{"formula": "rhombohedral BaF₆Si", "sg": "R3̄m", "xc": "DFT-r2SCAN", "volume [Å³ per atom]": 13, "experiment": "volume 13.08 Å³/atom (diffraction)"}
{"formula": "Ba4Mo3O10", "sg": "I4/mmm", "xc": "DFT-r2SCAN", "volume [Å³ per atom]": 14}
{"formula": "orthorhombic AlCrO₄Zn", "sg": "Imma", "xc": "DFT-HSE06", "volume [Å³ per atom]": 10}
{"formula": "Mg2RuO4", "sg": "P4122", "xc": "DFT-r2SCAN", "volume [Å³ per atom]": 11}
{"formula": "cubic MgO₆Sr₂W", "case": "no spin", "xc": "DFT-r2SCAN", "volume [Å³ per atom]": 12}
{"formula": "Hf4BN3", "sg": "P63/mmc", "xc": "DFT-r2SCAN", "volume [Å³ per atom]": 12}
{"formula": "alpha-GaLiO₂", "sg": "R3̄m", "xc": "DFT-r2SCAN", "volume [Å³ per atom]": 9, "experiment": "GaLiO2 (Pna21): volume 10.75 Å³/atom (diffraction)"}
{"formula": "orthorhombic Ca₂GePt₂", "sg": "Fdd2", "xc": "DFT-r2SCAN", "volume [Å³ per atom]": 21}